Ruddlesden–Popper Sr₃Ti₂O₇ (space group No. 139), (001) in-plane biaxial strain of +0.8%
functional: DFT (r2SCAN)
average volume per atom: 13.0 Å³ per atom
experiment: unstrained Sr3Ti2O7 (I4/mmm): volume 12.92 Å³/atom (diffraction)

ZnCdSSe (space group No. 25)
functional: DFT (PBEsol)
average volume per atom: 23.4 Å³ per atom

Mg₃BN₃ (space group No. 123), at 4 GPa
functional: PET-MAD-S 1.6 (machine-learned potential)
average volume per atom: 10.4 Å³ per atom
experiment: Mg3BN3 (P63/mmc) at ambient pressure: volume 12.46 Å³/atom (diffraction)

In₃Ga₅Sb₈ (space group No. 156)
functional: DFT (PBEsol)
average volume per atom: 30.8 Å³ per atom

Sr₅N₂S₂ (space group No. 12)
functional: DFT (r2SCAN)
average volume per atom: 25.2 Å³ per atom

In₃GaP₄ (space group No. 38)
functional: DFT (r2SCAN)
average volume per atom: 24.3 Å³ per atom

W4SeS3Te4 (space group Pm)
functional: r2SCAN+rVV10
average volume per atom: 22.1 Å³ per atom

Ta₃Mo₃Ge₂Si (space group No. 189)
functional: SevenNet-0 (machine-learned potential)
average volume per atom: 16.1 Å³ per atom

HfIr2Cu (space group P4/mmm)
functional: optPBE-vdW
average volume per atom: 15.3 Å³ per atom

B1 GaN
functional: DFT (PBEsol)
average volume per atom: 9.4 Å³ per atom
experiment: GaN (P63mc): volume 11.52 Å³/atom (diffraction)

Ruddlesden–Popper Sr₄Ti₃O₁₀, (001) in-plane biaxial strain of +1%
functional: DFT (PBEsol)
average volume per atom: 12.6 Å³ per atom

Al₂PAs (space group No. 160)
functional: GFN1-xTB (tight binding)
average volume per atom: 21.4 Å³ per atom